metallic rhodium; DFT-PBEsol; cell volume per atom 13.5 Å³ per atom; vs experimental value: volume = 13.75 Å³/atom (diffraction)
HfTaO4 (P4/nmm), under 15 GPa pressure; GAM (remark: doubtful: the average over energy may be far from the value at the Fermi level itself, and can even change the other way); density of electronic states g(E) within roughly 0.4 eV on either side of the Fermi level 0.669 states/eV per atom